Simulation summary

Crystal; Symmetry; System; Method; Cell volume per atom [Å^3/atom]; experimental value
Co2Pt; P-3m1, #164; +1% (0001) biaxial strain; MACE-MPA-0 (machine-learned potential); 13.1; -
Co3Pd4Ni; Pmm2, #25; ε_[010] = +1%, uniaxial; PBEsol; 12.8; -
Al6Si5; R-3c; +1% uniaxial strain along [0001]; TPSS; 19.3; -
Al3Te2Se2; C2/m, #12; -; PBEsol; 23.0; -
Ba2ZnB2O6; R-3m; -; WC; 12.3; Ba2ZnB2O6 (Pca21): volume 15.12 Å³/atom (diffraction)
CrAl5; P-62m, #189; -; PBEsol; 14.6; -
Cd5HgS3Te3; Cm; -; PBEsol; 29.0; -
L10 TiIr; -; -; LDA; 14.3; volume 15.21 Å³/atom (diffraction)
trizinc dinitride (Zn3N2); P63/mmc, #194; -; PBEsol; 11.6; -
Y7Ni2TeSe; Imm2; -; PBEsol; 24.5; -
Cu2Ag7; P-31m; at 3 GPa; r²SCAN; 15.7; -
PbSiCl6; Fm-3m, #225; -; PET-MAD-S 1.6 (machine-learned potential); 32.7; -
iron diindium tetrasulfide (FeIn2S4); I-4, #82; -1.5% (110) biaxial strain; PET-OMat-S (machine-learned potential); 24.3; -
AgCdSbS4; P1, #1; -; r²SCAN; 26.1; -
high-temperature V3O5; C2/c; -; r²SCAN; 10.2; volume 10.17 Å³/atom (diffraction)
SrInN; P4/nmm, #129; -; r2SCAN+rVV10; 20.6; -